When ScGaO3 (R3c) is calculated with PBE, the ρ$_{calc}$ is 4.902 g/cm^3, the mean nearest-neighbor separation is 1.980 angstrom, the a-axis lattice constant is 5.230 angstrom, the unit-cell parameter c is 13.96 angstrom and the mean distance d$_{avg}$ of the 6 nearest atoms from the Ga site is 2.053 angstrom. We ran MACE-MPA-0 (machine-learned potential) on tetragonal Nb$_{2}$SiC (P4/mmm) (+2% biaxial strain in the (001) plane) and found that its E(ε) − E(0) is 16.90 meV per atom and its ⟨σ$_{∥}$⟩ (tension positive) is 9.194 GPa. When rhombohedral Bi (R$\bar{3}$m) (at 3 GPa) is calculated with SevenNet-l3i5 (machine-learned potential) (remark: without LO-TO splitting), the ω$_{max}$(Γ) is 97 cm^-1. In the lab, Bi (rhombohedral, R-3m) at ambient pressure shows a highest zone-centre phonon of 90 cm⁻¹ (single crystal, 300 K, Raman scattering). We ran PBEsol on tetragonal HfTiZr$_{2}$O$_{8}$ (I$\bar{4}$2m) and found that its computed smallest valence-to-conduction band gap at the same k-point is 3.575 eV. We ran PBEsol on LiCs2SbCl6 (P4/mmm) (P4/mmm atomic arrangement with 67% mixed pairs) and found that its energy per atom referenced to the Fm$\bar{3}$m atomic arrangement is 37.00 meV per atom. When TiSiO4 (Cmmm) is calculated with PBE (remark: doubtful: it includes the strain energy of another functional's geometry), the formation energy is -2.74 eV per atom. We ran rigid-ion Morse (force field) on monoclinic ScAlO$_{3}$ (C2/c) (at 8 GPa) and found that its atomic volume is 9.5 Å³ per atom. In the lab, ScAlO3 (Pnma) at ambient pressure shows a volume of 9.30 Å³/atom (293 K, diffraction). When YAl2N3 (P-3m1) is calculated with LDA (remark: without LO-TO splitting), the ω$_{max}$(Γ) is 727 cm^-1. We ran HSE06 on defect chalcopyrite CdIn$_{2}$Te$_{4}$ (+0.8% uniaxial strain along [001]) and found that its computed smallest valence-to-conduction band gap at the same k-point is 1.545 eV. When unstrained CdIn2Te4 (I-4) is measured, the smallest direct gap is 1.25 eV (293 K, unpolarized, optical absorption). We ran r2SCAN on hexagonal ThPtPb (P$\bar{6}$2m) (on the lattice of ThCoPb) and found that its mean nearest-neighbor separation is 2.883 angstrom and its mean distance d$_{avg}$ of the 9 nearest atoms from the Pt site is 2.943 angstrom. We ran r2SCAN on ScAl2Sb3 (P-6m2) and found that its near-Fermi-level density of states (DOS, window half-width ≈ 0.2 eV) is 0.367 states/eV per atom. We ran MACE-MPA-0+D3(BJ) (machine-learned potential) on wurtzite InN and found that its formation energy is -0.05 eV per atom. As measured, InN (P63mc) has a formation enthalpy of -4.6 kcal/mol, or -0.0997 eV/atom (wurtzite, 298 K).